First-principles data

| Crystal | Space group | Case | Method | E_form [eV/atom] | expt. |
|---|---|---|---|---|---|
| Cs2NaTeBr6 | I4/mmm | - | r2SCAN+rVV10 | -1.29 | - |
| K2NiF4-type Cs2CdCl4 | - | - | r2SCAN meta-GGA | -1.95 | formation enthalpy = -1326 kJ/mol (powder, 298.1 K, solution calorimetry) |
| tetragonal Li2Mg4NiMnO8 | I4/mmm | - | r2SCAN+rVV10 | -2.42 | - |
| GaCl | Fm-3m | - | DFT (PBE) | -0.71 | - |
| hexagonal CsBF4 | P6_3mc | - | HSE06 hybrid DFT | -3.17 | CsBF4 (Pnma): formation enthalpy = -1887.8 kJ/mol (298 K) |
| monoclinic Cd2VO3(PO4) | Cm | - | B3LYP | -2.14 | - |
| Sm2O3 | R-3c | - | HSE06 hybrid DFT | -3.51 | Sm2O3 (monoclinic B-type): formation enthalpy = -1823.6 kJ/mol (298.15 K) |
| monoclinic LiMoCl4 | P2/c | - | r2SCAN+rVV10 | -1.54 | - |
| KLaTiO4 | P4/nmm | - | DFT (PBE) | -2.98 | - |
| orthorhombic Rb3MnFeSe4 | Cmm2 | - | r2SCAN meta-GGA | -1.12 | - |
| monoclinic Na3AcCl6 | P2_1/c | - | HSE06 hybrid DFT | -2.19 | - |
| cubic ordered Sr0.5Ca0.5FeO3 | Fm-3m | - | r2SCAN+U | -2.21 | - |
| CoTaTe | R-3m | - | r2SCAN+rVV10 | -0.30 | - |
| tetragonal SrPb2WO6 | I4/m | - | r2SCANh | -2.04 | - |
| tetragonal Cs3Rb2OBr3 | P4/mmm | - | r2SCAN+rVV10 | -1.73 | - |
| monoclinic Ag5Pb2O6 | C2/m | - | r2SCAN meta-GGA | -0.41 | - |
| triclinic CsAg2F5 | P-1 | - | r2SCAN meta-GGA | -1.77 | - |
| tetragonal Sr3Fe2O5Cl2 | I4/mmm | - | r2SCAN+U | -2.56 | - |
| triclinic Hg9O8F2 | P-1 | no spin | r2SCAN+D4 | -0.61 | - |
| cubic Sc3NbH8 | Pm-3m | - | r2SCAN meta-GGA | -0.66 | - |
| tetragonal Cs2AgAuBr6 | I4/mmm | - | rev-vdW-DF2 | -0.95 | - |
| orthorhombic VCoB2 | Amm2 | no spin | r2SCAN meta-GGA | -0.47 | - |
| rhombohedral SrPbLuTaO6 | R3 | - | r2SCAN meta-GGA | -3.04 | - |
| ScMnH8 | P-42m | - | r2SCAN meta-GGA | 0.09 | - |